Calculated properties

- Ta₃Hf₂C₅ (R-3m): PBEsol E_form -0.9 eV atom⁻¹
- GeWO₅ (Pm), at the lattice parameters of SnWO₅: PBEsol mean distance to the closest neighbouring atom 1.833 Å, ⟨d⟩ from the Ge site to its 5 NNs 2.003 Å
- AlTiBi₂O₆ (P4/mmm): SCAN D(E) averaged from about 0.2 eV below to about 0.2 eV above EF 0.292 states/eV per atom
- ZnCuO₂ (P3m1): PBEsol mean atomic volume 11 Å³/atom
- Sn₂CGe (P-4m2): PBEsol density 6.177 g/cm^3, mean distance to the closest neighbouring atom 2.350 Å, lattice constant a 3.906 Å, lattice parameter c 5.674 Å, ⟨d⟩ from the Sn site to its 2 NNs 2.278 Å
- ordered SrHf₀.₅Ti₀.₅O₃ (P4/mmm), at 15 gigapascals: PBE mean atomic volume 12 Å³/atom
- stishovite (SiO₂): PBEsol mean atomic volume 8 Å³/atom; vs experiment: volume 7.75 Å³/atom (diffraction)
- TaZrHf₂Se₈ (P2/m), uniaxial ε_[010] = +1%, ε⊥ = 0: PBE+D3(BJ) (remark: doubtful) D(E) averaged from about 0.4 eV below to about 0.4 eV above EF 0.271 states/eV per atom